GaAlN<sub>2</sub> (Pmc2<sub>1</sub>), Hg<sub>Ga</sub>, 1 out of 8
functional: GGA-PBEsol
unit cell dimension a: 3.157 Å
lattice constant b: 5.494 Å
c lattice constant: 5.162 Å
average distance from the impurity site to the 4 nearest atoms: 2.216 Å
relative change in volume per atom: 2.572 %

TiV<sub>3</sub>Co<sub>8</sub>Sn<sub>4</sub> (Pm-3m)
functional: MACE-MPA-0 (machine-learned potential)
bulk modulus B<sub>0</sub>: 178 GPa

B3As2Sb (P3m1), (11-20) surface, 3.5 Å film
functional: r²SCAN
IP: 5.42 eV

HfTaTe4 (P2/m), sheet, 2 layers
functional: r²SCAN+D3(BJ)
calculated energy band gap: 0.00 eV

Ta3AlSi2C5 (Cm)
functional: RPBE
V/N: 11.0 Å^3/atom

MgCdZn<sub>4</sub>O<sub>6</sub>(010) (Cm), 10.0 Å thick
functional: GGA-PBE
surface energy σ: 0.84 J m-2

Ge<sub>3</sub>Si<sub>5</sub> (P3m1)
functional: GGA-PBEsol
unit cell dimension a: 3.886 Å
c lattice constant: 12.81 Å

NiPS<sub>3</sub> (C2/m)
functional: PBE+D3(BJ)
largest on-site spin moment: 1.078 μB
expt.: ordered moment = 1.05 μB (for Ni, by neutron diffraction)

milotaite (PdSbSe), N<sub>i</sub><sup>×</sup>, supercell size: 24 atoms, reference: pure elements
functional: PET-OMat-S (machine-learned potential)
E<sub>form</sub>: 2.55 eV

MgInAlO<sub>4</sub> (R3m)
functional: SevenNet-l3i5 (machine-learned potential)
V/N: 11.5 Å^3/atom

In<sub>2</sub>SeS (P-3m1), V<sub>Se</sub><sup>×</sup>, supercell size: 32 atoms, reference: pure elements
functional: PET-MAD-S 1.6 (machine-learned potential)
remark: doubtful: it includes the strain energy of another functional's geometry
E<sub>form</sub>: 2.59 eV

YGe<sub>2</sub>TaO<sub>8</sub> (I-4)
functional: vdW-DF-C09
remark: doubtful
harmonic mean of the directional hole effective masses: 1.536 m_e